Simulation summary

## substitutional S on the Al sublattice at the Σ9 (221)/[1-10] STGB in CsCl-type NiAl, solute coverage of one atom per 0.74 nm²
RPBE results
remark: not checked against measurements; the cut leaves faces that lie above the crystal's plain ones
Rice-Wang ΔW_sep per solute, most favorable free-surface site on either side of the fracture (< 0 embrittling): -1.94 eV

## clean Cu(111), reaction RuO4 → RuO3* + O* at a full inhibitor layer of methanethiol (bound by MeSH → CH3S* + ½ H2; 6.1 per nm²), less one molecule per cell,, supercell area of 1.48 nm²
rev-vdW-DF2//r2SCAN+rVV10 results
remark: not checked against measurements; the inhibitors move aside, over an unknown barrier
final-state energy with products adsorbed, relative to reactants at infinite separation: -1.38 eV

## Mo (space group Im-3m, #229), Nb_Mo defect
r2SCAN results
relaxation volume V_rel calculated with a supercell of 216 lattice sites: 2.1 Å³
distance from the point-defect atom to the closest molybdenum atom: 2.75 Å
Bader charge of the Nb defect atom: 0.69 e

## adlayer of MeCp on Hf/N-terminated HfN(100), A = 1.54 nm²
RPBE//rev-vdW-DF2 results
remark: not checked against measurements; the program warned about an electronic state
E_f per adsorbate at 3.9 nm⁻² (average, referenced to CH4(g) and H2(g)): 7.25 eV
E_f per adsorbate at 4.5 nm⁻² (average, referenced to CH4(g) and H2(g)): 7.56 eV

## elementary step SiCl2F2* → SiCl2F* + F* on the Si-terminated (011) surface of IrSi (axes b < a < c)
rev-vdW-DF2 results
remark: not checked against measurements
energy change of the surface reaction, each species adsorbed on its own: -1.46 eV

## the gas-phase dissociative electron attachment e⁻ + Hf(GeH3)Cl3 → Hf(GeH3)Cl2 + Cl⁻
PBE0-D3(BJ)//ωB97X-D3(BJ) results
remark: not checked against measurements
thermodynamic threshold energy at 0 K: 1.86 eV

## gas-phase reaction Sc(MeCp)3 → Sc(cyclo[C(CH2)CHCHCHCH])(MeCp) + cyclo[C(CH3)CHCH2CHCH]
r2SCAN-D4//PBE0-D3(BJ) results
remark: not checked against measurements
heat of reaction, ΔH, at 298 K: 192.6 kJ mol⁻¹

## baddeleyite-type HfO2, Co_Hf defect, charge +1, spin 1, about C1 symmetry, nucleus: Hf with 7 O at 2.03 to 2.24 Å, 3.11 Å from the atom with the most spin
HSE06 results
remark: hardly checked against measurements for such a metal; a lower, rearranged state exists; the ground state is unsure; the isotropic part lacks core polarization
smallest-magnitude principal value of the ¹⁷⁷Hf hyperfine tensor: 5.45 MHz
intermediate-magnitude principal value of the ¹⁷⁷Hf hyperfine tensor: 5.97 MHz
largest-magnitude principal value of the ¹⁷⁷Hf hyperfine tensor: 7.32 MHz

## AlEt3 adsorbed on TiN(111), with a full layer of O in the places of the next N, and H on one O in three, molecular adsorption, coverage 1.08 nm⁻²
vdW-DF2 results
remark: not checked against measurements; an idealized termination; counts from the monomer, though the vapour can be largely dimers
adsorption energy (negative if bound): -1.23 eV

## RhCl(CO)2 on O-precovered Rh(111) (6.0 O/nm²), A = 1.01 nm²
RPBE//rev-vdW-DF2 results
remark: the same calculation in rev-vdW-DF2 missed its lab check on clean surfaces
adsorption energy E_ads (negative = bound): -1.03 eV
ΔΔE_ads vs. clean surface (positive = weaker binding): 0.89 eV

## dissociative (e,2e) reaction of gas-phase BeS leading to S⁺ and atomic Be
ωB97M-V//ωB97X-D3(BJ) results
remark: not checked against measurements
thermodynamic threshold energy at 0 K: 13.69 eV

## ALD surface step NH3* + O* → NH2* + OH* on Ir(111) with 7.8 nm⁻² of preadsorbed O, A = 1.03 nm²
rev-vdW-DF2 results
remark: not checked against measurements
energy change of the surface reaction, each species adsorbed on its own: 0.75 eV

## gaseous MnBr(CO)3⁺, sextet, cation of: bromotricarbonylmanganese
ωB97X-D3(BJ) results
Mn–Br separation: 2.297 Å
distance from the manganese centre to a ligand carbon atom: 2.299 Å
Br-Mn-C bond angle (min.): 110 degrees
θ_max(Br–Mn–C): 111 degrees
minimum C-Mn-C angle: 108 degrees
largest C–Mn–C bond angle: 109 degrees

## gas-phase dissociation Si(O)MeCl⁻ → SiOCl + CH3⁻
ωB97M-V//ωB97X-D3(BJ) results
remark: not checked against measurements
energy change on dissociation at 0 K: 4.62 eV

## the reaction TiCpCl3* + H* → TiCpCl2* + HCl* on Si-terminated C49-TiSi2(021) (axes a < c < b)
harmonic transition-state theory on optB88-vdW//rev-vdW-DF2 results
remark: the same calculation in rev-vdW-DF2 missed its lab check on barriers; the surface itself rearranges; only an estimate, as no saddle converged
log10 of the reverse rate coefficient in s⁻¹ per surface site at 300 °C, for unit coverages of the reacting species: 2.6

## an isolated pair of neutral Ti and Zr atoms, lowest electronic state found, positive if the Zr end is positive
scalar-relativistic r2SCAN results
dipole moment at R = 0.6 Å: 2.74 D
dipole moment at R = 0.7 Å: 2.60 D
dipole moment at R = 0.8 Å: 1.69 D
dipole moment at R = 0.9 Å: 1.01 D
dipole moment at R = 1 Å: 0.28 D
dipole moment at R = 1.1 Å: 0.45 D

## CuP2 (space group P21/c, #14)
r2SCAN+rVV10//rev-vdW-DF2 results
remark: on a k-mesh that can miss the band edges
calculated bandgap: 0.99 eV
experiment: band gap = 1.55 eV (optical absorption edge at room temperature)

## gaseous HfCp2Cl2, name: dichlorobis(cyclopentadienyl)hafnium
ωB97X-D3(BJ) results
net Hirshfeld charge on the Hf atom: 0.51 e
q_Hirshfeld per Cp ligand: 0.01 e
Hirshfeld (stockholder) charge of each Cl atom: -0.27 e

## bare silicon (001) surface with a 2×1 reconstruction, band of the antisymmetric P-H stretch of PH2 bonded to Ge (one mode per cell) at the reacting site after the step PH3(g) → PH2* + H* (at the two atoms of one dimer (bare Ge and bare Ge)), simulation cell of 2.4 nm²
rev-vdW-DF2 results
remark: not checked against measurements; the product may have lower forms
integrated IR absorption intensity per cell, polarised along the surface normal: 2.3 km/mol

## SrF2(111) facet, reaction Sr* + 2 F* + Si(CH3)3(OCH3)(g) → Sr vacancy + SrF(OCH3)(g) + SiF(CH3)3(g) at a top Sr atom (originally bonded to 7 F), cell area 1.29 nm²
ωB97M-V//r2SCAN+rVV10 results
remark: r2SCAN+rVV10 missed its lab check on which materials etch
overall ΔE per removed atom: 7.06 eV

## Si4O5N2 on Si(001), O vacancy (charge 0; 1.3 Å into the amorphous Si4O5N2 from the interface; nearest its centre are Si at 1.4 Å, Si at 1.5 Å and N at 2.5 Å) in a stack
PBEsol on HSE06 geometries results
remark: atoms' shifts narrowly missed their lab check; one small model of the interface
defect-induced initial-state Si 2p core-level shift for one atom 2.9 Å from the defect center: 0.12 eV
defect-induced initial-state Si 2p core-level shift for one atom 3.1 Å from the defect center: -0.02 eV
defect-induced O 1s core-level binding energy shift (initial-state approximation, mean of 2 atoms at 3.2 Å from the defect centre): 0.03 eV
defect-induced initial-state N 1s core-level shift for one atom 3.2 Å from the defect center: 0.03 eV
defect-induced initial-state Si 2p core-level shift for one atom 3.2 Å from the defect center: 0.01 eV
defect-induced initial-state Si 2p core-level shift for one atom 3.4 Å from the defect center: -0.10 eV

## the reaction SiH(CH3)2* → SiHCH3* + CH3* on W(110)
optB88-vdW//rev-vdW-DF2 results
remark: the same calculation in rev-vdW-DF2 missed its lab check
transition-state energy relative to the adsorbed reactant: 0.34 eV

## antipolar orthorhombic ZrO2 (Pbca) with 6.25 cat.% Al, 6.25 cat.% Gd and charge-compensating oxygen vacancies (3.12% of O sites), cell and ions relaxed to zero stress, single Zr28Al2Gd2O62 SQS cell
LDA results
remark: not checked against measurements; 4f levels left out
calculated bandgap (counting any defect levels): 3.72 eV

## TiO2 in the rutile structure with Si occupying 1 of the Ti sites in 8 formula units, (101) layer lattice-matched to MoO2 by in-plane strain, P1 symmetry, axes labeled as in ideal rutile
r2SCAN+rVV10 results
remark: this method missed its lab check; the cell is polar, so this may be a frozen ferroelectric's response; r2SCAN+rVV10 missed a lab check of how strain shifts anatase's soft mode; undoped rutile TiO2 comes out much too soft
soft-mode frequency ωs in the a direction: 89 cm^-1
soft phonon frequency for polarization along b: 51 cm^-1
frequency of the soft mode polarized along c: 111 cm^-1
soft-mode fraction of the ionic dielectric constant along a: 0.17
fraction of the b-axis ionic permittivity due to the soft mode: 0.29
c-axis soft-mode contribution normalized to the c-axis ionic dielectric constant: 0.14

## an isolated pair of neutral Ir and Au atoms, lowest electronic state found, classical scattering by the repulsive part of the potential, by centre-of-mass energy
scalar-relativistic CCSD(T) results
remark: not checked against measurements; less sure, as one determinant describes the pair poorly
elastic momentum-transfer cross section Qm at 100 eV: 5.66 Å²
elastic momentum-transfer cross section Qm at 300 eV: 3.79 Å²

## beta-N4Si3, Mg_Si defect, charge 0, spin 1, about Cs symmetry, nucleus: N with 2 Si at 1.73 to 1.74 Å and 1 Mg at 1.98 Å, with the most spin
HSE06 results
isotropic hyperfine parameter A_iso of ¹⁴N: 11.7 MHz
dipolar hyperfine coupling T of ¹⁴N (A∥ = A_iso + 2T): 17.7 MHz
quadrupolar coupling constant CQ for nitrogen-14: 4.85 MHz
nuclear quadrupole coupling asymmetry η: 0.70
N↑ − N↓ in the atom's Voronoi cell: 0.732 electrons
s-orbital spin population in the atom's PAW sphere: 0.018 electrons

## amorphous indium-gallium oxide (1:5 In:Ga), O atom (neighbours Ga at 1.86 Å (which has 4 O), Ga at 1.90 Å (4 O), In at 2.10 Å (5 O); 2.21 Å from the defect) at an O vacancy holding one H (charge +1; as H on metal; the missing O was bonded to 3 Ga; nearest metals Ga at 1.9 Å, Ga at 2.1 Å, Ga at 2.3 Å, In at 3.0 Å and Ga at 3.4 Å)
r2SCAN results
remark: such values missed their lab check; a learned potential made the glass
¹⁷O quadrupolar coupling constant C_Q: 5.71 MHz
asymmetry parameter of the nuclear quadrupole interaction: 0.74

## gas-phase reaction HfMe4 + NH3 → HfMe3(NH2) + CH4
CCSD(T)//PBE0-D3(BJ) results
remark: not checked against measurements
ΔrH(298 K): -122.4 kJ mol⁻¹

## gas-phase dissociation SbPhCl2 → SbCl2 + Ph
PBE0-D3(BJ)//ωB97X-D3(BJ) results
remark: not checked against measurements
bond dissociation energy at 0 K: 2.85 eV

## second transition state in the aqueous oxidation of the Ge-H bond of Ge(SiH3)F2-H (a cluster model of SiGe) by HO2⁻, 3 further explicit waters, etchant at 1 mol/L, multistep oxidation; at this point: H-O forms, Ge-H breaks and O-O breaks
ωB97M-V/SMD//B3LYP-D4 results
remark: probably too high, as this functional overestimates saddles with a long O-O bond
Ge–H(leaving group) Wiberg bond index: 0.54
IAO charge on the central Ge atom: 1.20 e
IAO charge on the leaving H: -0.04 e

## [CoCl3(OH)(H2O)2]− in water, octahedral, spin multiplicity 1
B3LYP-D4/C-PCM with no outer waters results
remark: a closed shell was kept, though an open one is lower
length of the O–H bond to the most positive H atom: 0.973 Å
ZPE: 178.0 kJ mol⁻¹
coordination number of Co: 6

## GaBr3⁺ → Br⁺ + GaBr2 in the gas phase
ωB97M-V//ωB97X-D3(BJ) results
remark: not checked against measurements
energy change on dissociation at 0 K: 4.73 eV